First-principles data

We ran HSE03 on Si3Sn (#115) and found that its calculated bandgap is 0.62 eV.

When NiSi (#59) (+3.6% (010) biaxial strain, out-of-plane dimension fixed) is calculated with DFT (PBEsol), the calculated bandgap is 0.00 eV. When unstrained NiSi (Pnma) is measured, the band gap is 0 eV (metallic, no gap).

We ran PBE+D3(BJ) on WReS2Te2 (#187) and found that its calculated bandgap is 0.00 eV.

We ran DFT (PBE) on CdZnW2O8 (#3) (+1.5% isotropic strain within the (100) plane) and found that its calculated bandgap is 2.94 eV.

When Co3S4 (Fd-3m) (-2% biaxial strain in the (001) plane) is calculated with DFT (PBEsol), the calculated bandgap is 0.00 eV.

When 6H-SiC (#186) (+1.5% isotropic strain within the (0001) plane) is calculated with HSE06@PBE, the calculated bandgap is 2.89 eV. In experiments on unstrained SiC (6H, P63mc), the band gap is 2.9 eV (298 K).

We ran HSE06@PBE on Mg5ZnO6 (#65) and found that its calculated bandgap is 4.53 eV.

We ran DFT (PBE) on Li2ClI (#166) and found that its calculated bandgap is 3.39 eV.

We ran r2SCAN+D3(BJ)-ATM on rock salt KF (under uniaxial strain of +2% in the [001] direction) and found that its calculated bandgap is 6.90 eV. Experimentally, unstrained KF (Fm-3m) has a band gap of 10.9 eV.

When WCrAs2Cl2 (P-6m2) is calculated with LDA (VWN), the calculated bandgap is 0.00 eV.

When an atomically thin sheet of GaTe (uniaxial strain of +2% in the sheet plane, transverse to the shortest primitive vector) is calculated with HSE06@PBE, the calculated bandgap is 2.21 eV.

When Ga2AlBP4 (#6) is calculated with RPBE+D3, the calculated bandgap is 0.80 eV.

When Si2N2O (Cmc21) (-2.4% biaxial strain in the (001) plane) is calculated with HSE06@PBE, the calculated bandgap is 6.91 eV.

When an atomically thin sheet of Hf2SnS3Se3 (under an in-plane biaxial strain of +3%) is calculated with DFT (PBEsol), the calculated bandgap is 0.54 eV.

When BaCl2 (P-3m1) is calculated with GW (G0W0 from PBE), the calculated bandgap is 7.31 eV.

We ran PW91 on a sheet of GaS (+2.4% biaxial strain in its plane) and found that its calculated bandgap is 1.61 eV.

When CsICl2 (#166) (+3% shear deformation between [0001] and [1-100]) is calculated with GW (G0W0 from PBE), the calculated bandgap is 4.42 eV.

We ran DFT (PBEsol) on β-NaS (-3% isotropic strain within the (11-20) plane) and found that its calculated bandgap is 1.25 eV.

When an atomically thin sheet of P (under an in-plane biaxial strain of +1.6%) is calculated with revPBE, the calculated bandgap is 1.15 eV.

We ran r2SCAN0 on Ge2SSe (Pmn21) and found that its calculated bandgap is 2.22 eV. Measurements on Ge2SSe (alloy, Pnma) find a band gap of 1.38 eV (polarised absorption and photoreflectance).

When WSeTe (#186) (under uniaxial strain of +2% in the [11-20] direction) is calculated with HSE06@PBE, the calculated bandgap is 1.02 eV.

We ran DFT (PBEsol) on RuNi2Si6 (#71) and found that its calculated bandgap is 0.00 eV.

When SnSi2O6 (#5) (under uniaxial strain of +2% in the [100] direction) is calculated with HSE06@PBE, the calculated bandgap is 5.34 eV.

We ran HSE06@PBE on Zn3S2Se (#156) (-2.4% isotropic strain within the (11-20) plane) and found that its calculated bandgap is 2.50 eV.